| crystal | space group | system | functional | remark | result | observed |
|---|---|---|---|---|---|---|
| MgMn2O3 | Immm | keeping the MgCu2O3 lattice | TM | - | net magnetic moment 1.6 μB/atom | - |
| GeSb2Te4 | R3m | under +2.25% shear between [1-100] and [0001] | r2SCAN+rVV10 | - | energy relative to the unstrained cell 0.726 meV/atom; shear stress 0.346 GPa | - |
| MgCdSnSe2S | Cm | - | HSE06 | - | mean distance from S to its 6 nearest neighbours 2.784 Å; mean distance from Se to its 6 nearest neighbours 2.864 Å | - |
| alpha-quartz GeO2 | P3121 | +3% biaxial strain in the (0001) plane, other dimensions held | PET-OMAD-S (machine-learned potential) | - | energy relative to the unstrained cell 5.493 meV/atom; mean in-plane stress, positive in tension 2.054 GPa | - |
| Li2AuSi | F-43m | - | optB88-vdW | - | volume 14 Å³/atom | - |
| YSc2InN4 | P4/mmm | -1% biaxial strain in the (001) plane | HSE06 | - | calculated band gap 1.3 eV | - |
| CaSb2SnO6 | R3 | - | LDA | - | calculated band gap 3.1 eV | - |
| TaNi6Cd | P4/mmm | - | HISS | - | volume 12 Å³/atom | - |
| B3As2Sb | P3m1 | - | TASK | - | calculated band gap 1.0 eV | - |
| Nb6MoRh | Cmmm | - | HSE06 | - | elastic Debye temperature 364.3 K | - |
| RbInC2O6 | R-3 | - | LDA | - | hole mass (harmonic mean over directions) 2.999 m_e | - |
| Ca3W2P6 | I4/mmm | - | PBEsol | without LO-TO splitting | highest zone-center phonon frequency 474 cm-1 | - |
| BaPt | R-3m | - | r2SCAN | - | volume 38 Å³/atom | BaPt (P63/mmc): volume = 30.01 Å³/atom (293 K, diffraction) |
| CdPdAu6 | I4/mmm | - | PBEsol | - | lowest optical phonon at the zone centre (negative if imaginary) 55.31 cm⁻¹ | - |
| InAl5AsSb5 | P3m1 | at a pressure of 1.5 GPa | HSE06 | - | lowest optical phonon at the zone centre (negative if imaginary) 32.22 cm⁻¹ | - |
| AgLiIn2Se4 | I-4 | keeping the NaLiIn2Se4 lattice | DD-r2SCANH | - | calculated smallest direct gap 2.015 eV | - |
| Mg2In2O5 | R3m | under uniaxial strain of +3% in the [0001] direction | r2SCAN | without LO-TO splitting | highest zone-center phonon frequency 701 cm-1 | - |
| HfPt2Ni | P4/mmm | - | r2SCAN | - | density of states within about 0.4 eV of the Fermi level 0.242 states/eV per atom | - |
| SbB3P2As2 | P3m1 | - | r2SCAN | - | volume 16 Å³/atom | - |
| MgZn4SSe4 | I-4m2 | uniaxially strained by +2% along [001], zero transverse strain | SevenNet-l3i5 (machine-learned potential) | - | lowest optical phonon at the zone centre (negative if imaginary) 44.33 cm⁻¹ | - |
| InSb2O4Br | P4/mmm | - | r2SCAN | without LO-TO splitting | highest zone-center phonon frequency 567 cm-1 | - |
| AuMnO2 | C2/m | - | WC | not the ground state | net magnetic moment 1.0 μB/atom | - |
| Ag2TeI4 | I4/m | - | AM05 | - | volume 40 Å³/atom | - |
| Ta3Cr | P4/mmm | - | r2SCAN | - | density of states within about 0.2 eV of the Fermi level 1.202 states/eV per atom; mean Fermi velocity 4.296 10⁵ m/s | - |
| NiSn | P63/mmc | under uniaxial strain of -1.5% in the [0001] direction | WC | - | volume 17 Å³/atom | unstrained NiSn (P63/mmc): volume = 18.18 Å³/atom (diffraction) |
| ordered Sn0.5Ge0.5 | I212121 | - | revTPSS | - | density of states within about 0.2 eV of the Fermi level 0.065 states/eV per atom | - |
| Zr3Au6Fe2Co | C2/m | - | HSE06 | - | bulk modulus 173 GPa | - |
| AlB4N5 | I-4m2 | at a pressure of 10 GPa | PBEsol | - | lowest optical phonon at the zone centre (negative if imaginary) 241.5 cm⁻¹; mean lattice thermal conductivity at 300 K 282.2 W/(m K); lattice thermal conductivity across the c axis at 300 K 348.3 W/(m K); mean lattice thermal conductivity at 300 K with a single isotope of each element 328.5 W/(m K) | - |
| Ti2VSi2Ge | Cmmm | - | PBEsol+DMFT | - | calculated band gap 0.0 eV | - |
| ordered W0.5Mo0.5N | P3m1 | - | PBEsol | - | density of states within about 0.2 eV of the Fermi level 0.649 states/eV per atom; mean Fermi velocity 3.700 10⁵ m/s; shear modulus (Hill average) 77.43 GPa; Young's modulus (Hill average) 214.0 GPa; elastic constant C11 373.8 GPa; elastic constant C12 208.5 GPa | - |
| AgTeO | P1 | -3% isotropic strain within the (001) plane | r2SCAN | - | static dielectric constant 16 | - |
| InSnSb | F-43m | - | MS2 | - | formation energy 0.2 eV/atom | - |